Np (space group P4/nmm), +1% biaxial strain in the (001) plane
functional: hybrid DFT (HSE06)
atomic volume: 18.0 Å^3/atom
experimental value: unstrained Np (Pnma): volume 19.22 Å³/atom (diffraction)

AgAu3In (space group P-1), at the lattice parameters of AgCu3In
functional: DFT-PBEsol
remark: doubtful
electronic DOS in a window of about ±0.2 eV centered on the Fermi energy: 0.238 states/eV per atom